DFT results

1. Pd<sub>2</sub>TeSeO<sub>6</sub> (Cm): r²SCAN+rVV10 volume per atom 14 A^3/atom
2. ordered Sr<sub>2</sub>NiPt<sub>3</sub>Si<sub>1.5</sub>Ge<sub>2.5</sub> (Fmm2): r2SCAN volume per atom 19 A^3/atom
3. La<sub>3</sub>Pt<sub>2</sub>NiSn<sub>3</sub> (P-62m): PBEsol volume per atom 23 A^3/atom
4. VW2Fe4Ga (Pmmm): r2SCAN (remark: doubtful) volume per atom 13 A^3/atom
5. La<sub>3</sub>Al<sub>4</sub>GaSnO<sub>14</sub> (C2): r2SCAN volume per atom 13 A^3/atom
6. K<sub>2</sub>AuI<sub>2</sub>Br<sub>3</sub> (P1): r2SCAN volume per atom 37 A^3/atom
7. RuAl<sub>8</sub> (I4/mmm): r2SCAN volume per atom 15 A^3/atom
8. Rb<sub>2</sub>GeClI<sub>3</sub> (Immm): r2SCAN volume per atom 41 A^3/atom
9. δ-Al3Ni2 (P-3m1): EAM (force field) volume per atom 16 A^3/atom
10. Rb<sub>6</sub>Na<sub>2</sub>Au<sub>4</sub>Bi<sub>3</sub>Sb (Cm): HSE06 volume per atom 37 A^3/atom
11. ordered AgAl<sub>0.5</sub>Ga<sub>0.5</sub>Te<sub>2</sub> (Pc): PET-OMat-S (machine-learned potential) volume per atom 32 A^3/atom
12. Pb₃STeSe (C2): r2SCAN volume per atom 30 A^3/atom
13. Sc<sub>2</sub>Zr<sub>3</sub>Co<sub>2</sub> (P-1): PET-OMat-S (machine-learned potential) volume per atom 20 A^3/atom
14. Ti<sub>3</sub>Ir<sub>2</sub>NiGa<sub>3</sub> (P-62m): PBEsol volume per atom 14 A^3/atom
15. ZrSeH<sub>2</sub> (R3m): r2SCAN volume per atom 12 A^3/atom
16. TiB (Cmcm): PET-MAD-S 1.6 (machine-learned potential) volume per atom 11 A^3/atom; vs observed: TiB (Pnma): volume 10.67 Å³/atom (diffraction)
17. ordered Sr<sub>0.5</sub>Ca<sub>1.5</sub>AuP (Cm): HSE06 volume per atom 29 A^3/atom
18. Ti<sub>2</sub>Cr<sub>2</sub>C<sub>3</sub>N (R-3m): r2SCAN volume per atom 9 A^3/atom
19. Ta<sub>5</sub>TiIn<sub>2</sub> (I4/mmm): SG4 volume per atom 18 A^3/atom
20. ordered ZrSnS<sub>3.5</sub>Se<sub>0.5</sub> (Pm): r²SCAN+rVV10 volume per atom 24 A^3/atom
21. MgYSc (P4/nmm): r2SCAN volume per atom 27 A^3/atom
22. CuAlSe2 (C2): PET-MAD-S 1.6+D3(BJ) (machine-learned potential) volume per atom 21 A^3/atom; vs observed: CuAlSe2 (I-42d): volume 21.54 Å³/atom (diffraction)
23. Fe<sub>2</sub>CuGa<sub>3</sub> (P4/mmm): PBEsol volume per atom 12 A^3/atom
24. PtPd<sub>3</sub>Te<sub>8</sub> (P-3m1): r2SCAN volume per atom 25 A^3/atom
25. ordered Ta<sub>0.625</sub>Nb<sub>0.375</sub> (P4/mmm): PET-OMAD-S (machine-learned potential) volume per atom 18 A^3/atom
26. LuScMn2Fe2C4 (C2): MACE-MPA-0 (machine-learned potential) volume per atom 11 A^3/atom
27. PbMn<sub>2</sub>O<sub>6</sub> (P-31m): PBEsol (remark: not the ground state) volume per atom 11 A^3/atom
28. Li3SbNi2O6 (C2/m): SevenNet-0 (machine-learned potential) volume per atom 10 A^3/atom; vs observed: volume 9.40 Å³/atom (298 K, diffraction)
29. K<sub>2</sub>AgCoH<sub>6</sub> (P-3m1): r2SCAN volume per atom 14 A^3/atom
30. AuAg4 (I4/mmm): PET-OMat-S (machine-learned potential) volume per atom 18 A^3/atom
31. CoPdNi3 (Cm): PET-OMat-S (machine-learned potential) volume per atom 12 A^3/atom
32. Y<sub>2</sub>Sc<sub>2</sub>CSb<sub>2</sub> (I4/mmm): r2SCAN volume per atom 23 A^3/atom